Computed values

1. CuIn3Se5 (P1): HSE06 calculated band gap Eg 1.18 eV [measured: CuIn3Se5 (phase not stated): band gap 1.23 eV]
2. Cu2VO5 (P21/c): r²SCAN+U+rVV10 ρ 4.29 g/cc, ΔE vs. competing phases 104 meV per atom
3. ZrCuZn5 (Pnma): r²SCAN total magnetic moment per atom 0.00 μB/atom
4. Hg2Mo2O7 (P-1): HSE06 calculated lowest direct bandgap 3.39 eV, calculated electronic band gap Eg with SOC included 3.41 eV, ρ 6.68 g/cc, ΔE vs. competing phases 9 meV per atom
5. Zr4PS5 (F222): r²SCAN E_form -1.73 eV/atom
6. SbPO2F6 (P-1): r²SCAN+rVV10 V/N 13.6 Å³ per atom
7. Fe8Al (I4/mmm): r²SCAN (remark: 40% if the elements aren't told apart) area fraction of the dominant facet family in the Wulff shape 20 %
8. NiTiTeO6 (P-31c), neutral V_{O} defect, O-rich conditions: r²SCAN+U E_f 2.90 eV
9. CaNi2Zn3 (P6/mmm): r²SCAN+rVV10 total magnetic moment per atom 0.00 μB/atom
10. kesterite-type Li2CuPS4: HSE06 calculated lowest direct bandgap 3.34 eV
11. InSbSi2Te6 (R3): HSE06 calculated band gap Eg 0.97 eV
12. ZrTi7N8 (Fm-3m): r²SCAN total magnetic moment per atom 0.00 μB/atom
13. HfZrCoAs(100) surface (P21/m): r²SCAN work function 4.15 eV
14. Sr15MgSc32O64 (Fmm2): r²SCAN E_form -3.60 eV/atom
15. Mg2In(11-21) surface (P-62m): RPBE RPBE adsorption energy of H -0.10 eV
16. Sc5GeTe4(110) surface (I4/m): r²SCAN work function 3.29 eV
17. B2 YMg: r²SCAN V/N 27.7 Å³ per atom [measured: volume 27.20 Å³/atom (diffraction)]
18. Ti16PtSi31 (C2): r²SCAN total magnetic moment per atom 0.00 μB/atom
19. Mg8Al15OsO32 (R-3m): HSE06 calculated band gap Eg 2.26 eV
20. L21 Ru2TiGe(110) surface: RPA, on RPBE's structures adsorption energy ΔE_ads of H at the random-phase approximation (RPA) level -0.84 eV
21. Ti3AlB4 (Pmmm): r²SCAN+rVV10 calculated band gap Eg 0.00 eV
22. Mn5Al6 (Immm): r²SCAN largest atomic magnetic moment 3.06 Bohr magnetons, net magnetization 1.06 T, Fermi-level spin polarization magnitude 16 %, lowest energy among non-FM spin configurations, referenced to FM 36 meV per magnetic atom
23. FeCo4Ga5 (R-3m): r²SCAN largest atomic magnetic moment 1.75 Bohr magnetons, net magnetization 0.00 T, Fermi-level spin polarization magnitude 0.00 %
24. Mg8Rh4B (Fd-3m): r²SCAN elastic shear modulus 31 GPa, tensile modulus 83 GPa